{"formula": "Na2KP3O9", "sg": "P-1", "xc": "DFT-r2SCAN", "volume [Å³/atom]": 13.3, "expt.": "volume 13.45 Å³/atom (diffraction)"}
{"formula": "Pd4Co3", "sg": "I4/mmm", "xc": "DFT-r2SCAN", "net magnetic moment [μB/atom]": 1.05}